DFT results

K2Sr3I8 in C2/m was studied in r2SCAN+rVV10, where its shortest Sr–I bond length equals 3.23 Å and its shortest K–I bond length equals 3.48 Å.
ClO₂NbF₆ in Pmmn was studied in r2SCAN+rVV10, where its effective mass of electrons equals 8.80 m₀.
Within r2SCAN, Cs₃LaN₁₈ in P-1 is found to have a single-crystal elastic constant C45 of 1.5 GPa, a single-crystal elastic constant C46 of 2.1 GPa and a single-crystal elastic constant C56 of -2.5 GPa.
Within r2SCAN+rVV10, Rb₂Si₂S₅ in C2/c is found to have a computed bandgap energy of 3.71 eV.
Measurements on BiPdY (F-43m) find a band gap of 0.1 eV (4.6 K, scanning tunnelling spectroscopy). BiPdY in P6₃mc was studied in HSE06, where its computed E_g^SOC equals 0.00 eV.
HgSeCl in P-1 was studied in r2SCAN+rVV10 shifted to the HSE06 gap, where its computed onset–gap separation (E_onset − E_gap) equals 0.24 eV, its threshold energy for direct absorption of 10 per micrometer equals 2.53 eV, its direct absorption coefficient at 589 nm equals 5.7 per μm and its maximum theoretical PV efficiency for a 0.5-micrometer-thick absorber (direct absorption only) equals 24.5 %.
ZrSnSe2S2 in Pmn21 was studied in r2SCAN+rVV10, where its K/G equals 1.73, its longitudinal wave velocity equals 3.47 km s⁻¹, its shear-wave speed c_s equals 1.98 km s⁻¹, its Debye sound velocity v_D equals 2.20 km s⁻¹, its θ_Debye equals 224 K and its minimal lattice thermal conductivity (k_min) equals 0.48 W/m·K.
Within r2SCAN, SnSr in Cmcm is found to have a spectral position of the reflectivity minimum of 440 nm and a minimum reflectance of the dip of 40 %.
LaCr2P2 in I4/mmm was studied in r2SCAN + spin-orbit coupling, where its anisotropy constant K equals 0.52 MJ/m³ and its magnetocrystalline anisotropy energy equals 0.15 meV per magnetic atom.
Within r2SCAN, SnNb6S8 in P-3 is found to have a rigidity modulus of 63.5 GPa, a Young's modulus (Y) of 158 GPa, a negative ratio of transverse to axial strain of 0.25, a ρ_calc of 5.69 g cm⁻³, a hydrostatic bulk modulus of 102 GPa and an A^U of 0.22.
Within r2SCAN, LaTeO₃Cl in Pnma is found to have an average Bader volume per La atom of 19.3 Å³, an average Bader volume per Te atom of 22.3 Å³, an average Bader volume per Cl atom of 36.7 Å³ and an average Bader volume per O atom of 18.1 Å³.
TcLa₂O₆ in P2₁/c was studied in r2SCAN shifted to the HSE06 gap, where its refractive index n at 56° from [100] (λ = 589 nm) equals 1.36, its refractive index for 589 nm light polarised parallel to the b-axis equals 1.84 and its n at 589 nm along the indicatrix axis 24° from the crystallographic c axis equals 2.03.